{"formula": "Bi3InS6", "sg": "R3m, No. 160", "xc": "HSE06+D3", "calculated least direct gap [eV]": 1.27, "calculated band gap with spin-orbit coupling [eV]": 0.62, "density [g/cm³]": 6.51, "energy above competing phases [meV/atom]": 52}
{"formula": "LiTi2Cl6", "sg": "P-31m, No. 162", "xc": "r2SCAN+rVV10", "formation energy [eV per atom]": -2.0}
{"formula": "Zn8TeSe7", "sg": "F-43m", "case": "(331) surface", "xc": "r2SCAN meta-GGA", "surface energy [J/m²]": 0.5}
{"formula": "InSiTe3", "sg": "P-31m", "case": "(0001) surface", "xc": "HSE06, as a correction to r2SCAN+rVV10", "ionisation energy by HSE06 [eV]": 5.33, "electron affinity by HSE06 at the most stable face [eV]": 4.54}
{"formula": "SrTe2S", "sg": "P-42_1m, No. 113", "xc": "r2SCAN+rVV10", "density [g/cm³]": 5.12, "energy above competing phases [meV/atom]": 329, "cohesive energy [eV/atom]": 3.40}
{"formula": "Ga4SnSb2Te", "sg": "I-42m", "xc": "HSE06 hybrid DFT", "calculated band gap [eV]": 0.7}
{"formula": "B2 TiRu", "sg": "Pm-3m, No. 221", "xc": "r2SCAN meta-GGA", "magnetic moment [μB per atom]": 0.0}
{"formula": "AgGaTe2", "sg": "I-42d", "case": "Sb on Te's site", "xc": "the study of a defect in HSE06 (with r2SCAN+rVV10's lattice and size correction)", "defect's acceptor level by HSE06, above the valence-band top [eV]": 0.40, "defect's deepest level by HSE06, from the nearer band edge [eV]": 0.40}
{"formula": "LiBiO2", "sg": "P4/nmm, No. 129", "xc": "vdW-DF3-opt2", "volume [Å³ per atom]": 14, "expt.": "LiBiO2 (Ibam): volume = 14.51 Å³/atom (diffraction)"}
{"formula": "Mn24Al5", "sg": "I-43m, No. 217", "xc": "r2SCAN meta-GGA", "density [g/cm³]": 6.15, "energy above competing phases [meV/atom]": 74, "cohesive energy [eV/atom]": 3.35, "states at Fermi level [per eV per atom]": 0.56}
{"formula": "La2SbTe3", "sg": "P4/nmm", "xc": "r2SCAN+rVV10", "bulk modulus [GPa]": 58}
{"formula": "CaGa4", "sg": "I4/mmm, No. 139", "xc": "r2SCAN meta-GGA", "volume [Å³ per atom]": 20}
{"formula": "TeOF2", "sg": "P2_1, No. 4", "xc": "DD-r2SCANH with spin-orbit coupling", "excess of the least direct gap over the band gap by DD-r2SCANH [eV]": 0.02}
{"formula": "Zr4CuAl", "sg": "I422, No. 97", "case": "(2 1 1)-oriented surface", "xc": "r2SCAN meta-GGA", "adsorption energy of whole H2 in r2SCAN [eV]": -0.39}
{"formula": "CuZr3(P2O7)4", "sg": "P1, No. 1", "xc": "PBE0", "remark": "the magnetic order is undecided", "magnetic moment [μB per atom]": 0.1}
{"formula": "RbZr5S8", "sg": "C2/m", "case": "(20-1) surface", "xc": "r2SCAN meta-GGA", "work function [eV]": 2.8}
{"formula": "Zr4C3O", "sg": "C2/m", "xc": "r2SCAN meta-GGA", "density [g/cm³]": 6.73, "cohesive energy [eV/atom]": 7.58, "states at Fermi level [per eV per atom]": 0.25}
{"formula": "Ba24CrW7O48", "sg": "Fm-3m, No. 225", "xc": "HSE06 hybrid DFT", "calculated band gap [eV]": 2.4}
{"formula": "CaBiO2Cl", "sg": "P2_1/m, No. 11", "case": "(1 0 0)-oriented surface", "xc": "r2SCAN meta-GGA", "surface energy [J/m²]": 0.3}
{"formula": "TiNbS4", "sg": "C2/m, No. 12", "xc": "optB86b-vdW", "calculated band gap [eV]": 0.0}
{"formula": "Sc3TaRu4", "sg": "I4/mmm, No. 139", "case": "(1 0 2)-oriented surface", "xc": "r2SCAN meta-GGA", "surface energy [J/m²]": 2.5}
{"formula": "Mg2SnGeP4", "sg": "I-4", "case": "Ti on Ge's site", "xc": "the study of a defect (r2SCAN, along one configuration coordinate)", "width of the defect's emission band at half its height, at 300 K [eV]": 0.18}
{"formula": "Ca6Ge2O", "sg": "P2_1/c, No. 14", "case": "Ni at an interstitial site (Ni_{i})", "xc": "r2SCAN, against HSE06's band edges", "defect's donor level, below the conduction-band bottom [eV]": 0.64, "defect's deepest level, from the nearer band edge [eV]": 0.20}
{"formula": "PmTiSbO6", "sg": "P312, No. 149", "xc": "HSE06 hybrid DFT", "remark": "4f levels left out", "calculated band gap [eV]": 4.7}